Q: What does PBE give for Hf4CP4 in I4/mmm (-2.4% biaxial strain in the (001) plane)?
A: The volume is 23 Å³ per atom.

Q: What does Tersoff (force field) give for wurtzite Si0.5Ge0.5 in P63mc (-2.4% biaxial strain in the (0001) plane)?
A: The volume is 21 Å³ per atom.

Q: What does SevenNet-l3i5+D3(BJ) (machine-learned potential) give for NaVO2 in R-3m (remark: not the ground state)?
A: The volume is 11 Å³ per atom.

Experiment gives unstrained CaGe2O5 (P-1) a volume of 11.35 Å³/atom (diffraction).
Task: estimate the PET-OMAD-S+D3(BJ) (machine-learned potential) result for CaGe2O5 in P-1 (+3% uniaxial strain along [010]).
Answer: volume 11 Å³ per atom

Q: What does PET-OMat-S (machine-learned potential) give for Ti2Nb2VN5 in I4mm (+2% biaxial strain in the (100) plane)?
A: The volume is 10 Å³ per atom.

Task: estimate the PBE result for Fe2Co2N in P4/mmm (-0.8% biaxial strain in the (001) plane).
Answer: volume 10 Å³ per atom

Task: estimate the r2SCAN+D3(BJ) result for Zn5SSe2Te2 in R3m.
Answer: volume 24 Å³ per atom

Q: What does LDA give for ordered Mg0.75Cd0.25O in Pm-3m?
A: The volume is 10 Å³ per atom.